Computed values

formula & space group & case & measured & method & remark & highest optical phonon frequency at Γ [cm^-1] \\
\hline
Ti$_{2}$LaKO$_{6}$ & Amm2 & - & - & DFT-r2SCAN & without LO-TO splitting & 744 \\
GaScLuN$_{3}$ & I4mm & - & - & PET-OMAD-S (machine-learned potential) & without LO-TO splitting & 646 \\
AlScN$_{2}$ & P4/mmm & (110) plane strained biaxially by -1.6% & - & DFT (LDA) & without LO-TO splitting & 693 \\
sphalerite ZnTe & - & - & highest zone-centre phonon = 177 cm⁻¹ (zinc blende, single crystal, 300 K, off-resonance Raman) & DFT-PBE & without LO-TO splitting & 173 \\
In$_{6}$LaLi & P4/mmm & [110] axis strained uniaxially by +3% & - & DFT-PBEsol & doubtful: the k-mesh, or the interpolation on it, may be too coarse; without LO-TO splitting & 226 \\
SnSi$_{2}$C$_{3}$ & P3m1 & - & - & PET-OMAD-S+D3(BJ) (machine-learned potential) & without LO-TO splitting & 865 \\
In$_{6}$P$_{5}$As & R3 & - & - & GFN1-xTB (tight binding) & without LO-TO splitting & 340 \\
rhombohedral Sb & - & [11$\bar{2}$0] axis strained uniaxially by +1% & unstrained Sb (R-3m): highest zone-centre phonon = 155.8 cm⁻¹ (single crystal, 7 K, femtosecond pump-probe reflectivity) & PET-MAD-S 1.6 (machine-learned potential) & without LO-TO splitting & 159 \\
TiGePTe$_{2}$ & - & freestanding sheet, strained +1% along both in-plane axes & - & DFT-PBEsol & without LO-TO splitting & 291 \\
Al$_{3}$As$_{2}$Sb & I$\bar{4}$m2 & - & - & DFT-PBEsol & without LO-TO splitting & 366 \\
hexagonal close-packed Ru & - & - & - & PET-OMAD-S (machine-learned potential) & without LO-TO splitting & 254 \\
SnHgZn$_{2}$ & Cm & - & - & MACE-MPA-0 (machine-learned potential) & without LO-TO splitting & 150 \\
Mo$_{4}$CP$_{2}$ & P$\bar{6}$2m & - & - & SevenNet-l3i5 (machine-learned potential) & without LO-TO splitting & 523 \\
orthorhombic CdP$_{2}$ & - & - & CdP2 (P43212): highest zone-centre phonon = 465.7 cm⁻¹ (single crystal, infrared reflectance) & DFT-PBE & without LO-TO splitting & 447 \\
HgZnS2 & P3m1 & on the lattice of HgZnSe2 & - & SevenNet-l3i5 (machine-learned potential) & without LO-TO splitting & 245 \\
Ni$_{3}$Pt$_{3}$CoFe & P$\bar{4}$m2 & - & - & SevenNet-l3i5 (machine-learned potential) & without LO-TO splitting & 275 \\
MgZnSeTe & Pmm2 & +1.5% biaxial strain in the (001) plane & - & DFT-PBEsol & without LO-TO splitting & 276 \\
w-BN & - & - & BN (hexagonal, P63/mmc): highest zone-centre phonon = 1370 cm⁻¹ (Lorentz oscillator parameters from literature infrared data) & DFT-PBEsol & without LO-TO splitting & 1116 \\
TiCo & Pm$\bar{3}$m & - & - & DFT-PBEsol & without LO-TO splitting & 236 \\
B2 AlNi & Pm$\bar{3}$m & (001)-plane biaxial strain: +1%, cell clamped out of plane & - & MACE-MPA-0 (machine-learned potential) & without LO-TO splitting & 262 \\
LaScIn$_{2}$O$_{6}$ & P$\bar{6}$m2 & - & - & MACE-MPA-0 (machine-learned potential) & without LO-TO splitting & 577 \\
fluorite-type CuAl$_{2}$ & - & - & - & PBE+D3(BJ) & without LO-TO splitting & 294 \\
Ge$_{13}$C$_{3}$ & Cm & - & - & MACE-MPA-0 (machine-learned potential) & without LO-TO splitting & 497 \\
YGdN$_{2}$ & P$\bar{6}$m2 & - & - & PET-OMat-S (machine-learned potential) & without LO-TO splitting & 405 \\